{"compound": "In4Al3PAs6", "space_group": "R3m, No. 160", "method": "PBEsol", "harmonic mean of the directional hole effective masses [mₑ]": 0.102}
{"compound": "Sr2IrNi intermetallic", "space_group": "R3m, No. 160", "method": "PET-OMat-S (machine-learned potential)", "cell volume per atom [Å^3/atom]": 31.3}
{"compound": "Ta4Rh intermetallic", "space_group": "I4/m, No. 87", "system": "+1.5% biaxial strain parallel to (001)", "method": "PBEsol", "cell volume per atom [Å^3/atom]": 17.1}
{"compound": "La2Ir3CuGa4 intermetallic", "space_group": "P-4m2, No. 115", "system": "+1% biaxial strain parallel to (110)", "method": "HSE06", "cell volume per atom [Å^3/atom]": 19.0}
{"compound": "GdPd2In3 intermetallic", "space_group": "P6/mmm, No. 191", "method": "HSE06", "density of electronic states g(E) within roughly 0.2 eV on either side of the Fermi level [states/eV per atom]": 0.359, "spin polarization near the Fermi level [%]": -3.10, "maximum site-projected spin moment [Bohr magnetons]": 7.177}
{"compound": "CaYCo2Ga intermetallic", "space_group": "Imm2, No. 44", "method": "HSE06", "cell volume per atom [Å^3/atom]": 18.3}
{"compound": "sodium manganese chloride Na2Mn3Cl8", "space_group": "R-3m, No. 166", "system": "UUD spin structure", "method": "HSE06", "calculated band gap [eV]": 4.95}
{"compound": "Ni3Sn2Sb", "space_group": "P4/mmm", "method": "r2SCAN", "remark": "doubtful", "density of electronic states g(E) within roughly 0.2 eV on either side of the Fermi level [states/eV per atom]": 0.393}
{"compound": "1T-platinum disulphide", "method": "vdW-DF-cx", "Voigt–Reuss–Hill shear modulus [GPa]": 42.66, "Young's modulus E in the Hill approximation [GPa]": 102.2, "C11 [GPa]": 218.4, "C12 [GPa]": 66.31, "C13 [GPa]": 37.47, "C33 [GPa]": 30.00}
{"compound": "Ca2MnI6", "space_group": "P-31m", "method": "LDA", "enthalpy of formation [eV per atom]": -1.50}
{"compound": "C4Cl6Ge2O4Ru", "space_group": "P21/c, No. 14", "method": "HSEsol", "calculated E_g^dir [eV]": 4.384}
{"compound": "1T-chromium ditelluride", "space_group": "P-3m1, No. 164", "measured": "saturation moment per atom 0.5667 μB", "method": "LDA", "net spin moment [μ_B/atom]": 0.78}
{"compound": "PuAl2 intermetallic", "space_group": "Cmmm, No. 65", "method": "HISS", "net spin moment [μ_B/atom]": 0.00}
{"compound": "V11Mo intermetallic", "space_group": "Immm, No. 71", "system": "+1.5% uniaxial deformation along [010]", "method": "HSE06", "calculated band gap [eV]": 0.00}
{"compound": "ZrSiC2", "space_group": "P-4m2, No. 115", "method": "r2SCAN", "crystal density [g cm⁻³]": 4.478, "nearest-neighbor distance averaged over all atoms [angstrom]": 2.003, "cell length a [angstrom]": 3.312, "unit cell dimension c [angstrom]": 4.845, "average nearest-neighbor distance at the 4-coordinate Zr site [angstrom]": 2.165}
{"compound": "Fe5Ni6Al intermetallic", "space_group": "Immm, No. 71", "system": "-0.75% uniaxial deformation along [001]", "method": "PBEsol", "cell volume per atom [Å^3/atom]": 10.9}